Se in P3121, +3% biaxial strain in the (0001) plane, other dimensions held by PET-OMat-S+D3(BJ) (machine-learned potential) (remark: without LO-TO splitting) => highest Γ-point phonon frequency 210 1/cm [experimental value: unstrained Se (chain-structured selenium, P3121): highest zone-centre phonon 236 cm⁻¹ (powder, Raman spectroscopy)]
elpasolite Cs₂NaLaCl₆ by GW (G₀W₀@PBE) => calculated energy gap 7.75 eV
Sn2Ge5Si in Fmm2 by SevenNet-l3i5+D3(BJ) (machine-learned potential) => V/N 25.0 A^3/atom
NbN in Fm-3m, on the lattice of ZrN by GGA-PBE => average distance from each atom to its closest neighbor 2.298 Å, mean bond length between the Nb site and its 6 nearest neighbours 2.298 Å
rutile-type CoF₂ by HSE => calculated energy gap 5.08 eV
scheelite LaNbO₄, (001) plane strained biaxially by +1.5% by GGA-PBE => lattice parameter a 5.511 Å, lattice parameter c 11.57 Å, mass density 5.591 g/cm3, average distance from each atom to its closest neighbor 1.985 Å, d_min(O–first shell) 1.879 Å, maximum first-shell O–neighbour separation r_max 1.879 Å [experimental value: unstrained LaNbO4 (monoclinic, C2/c): density 5.906 g/cm³ (powder, X-ray density, XRD unit cell)]
Bi2SbS3 in P-3m1, at 1.5 GPa by WC (remark: doubtful) => N(E_F) 0.501 states/eV per atom
CsYO₂ in P6₃/mmc, under an applied pressure of 4.5 GPa by GGA-PBEsol => lattice parameter a 3.454 Å, lattice parameter c 13.23 Å, mass density 6.165 g/cm3, average distance from each atom to its closest neighbor 2.454 Å, d_min(Cs–first shell) 2.966 Å, maximum first-shell Cs–neighbour separation r_max 2.966 Å
WMoTe4 in P-6m2, +0.5% biaxial strain in the (0001) plane by LDA+SOC => hole effective mass (harmonic mean over directions) 0.389 m₀
NaBiHf₂O₆ in P4/mmm by GGA-PBEsol => lowest zone-center optical phonon frequency (negative if imaginary) -155.7 1/cm
Co2GePd2Si5 in P4mm by WC => calculated energy gap 0.00 eV
IrCo₂NiAl₄ in P4/mmm by PET-OMat-S (machine-learned potential) => V/N 12.3 A^3/atom
FeReS₄ in P2/m by PET-OMat-S (machine-learned potential) (remark: without LO-TO splitting) => highest Γ-point phonon frequency 431 1/cm
Bi₃CoO₆ in P1 by PBE+U => magnetic moment 0.00 μB/atom
tetragonal BaTiO3 in P4mm by r²SCAN => total-energy difference E − E_Pm3̄m -6.72 meV/atom
Be₂Zn₃S₃Se₂ in R3m by MACE-MPA-0+D3(BJ) (machine-learned potential) => enthalpy of formation -0.81 eV atom⁻¹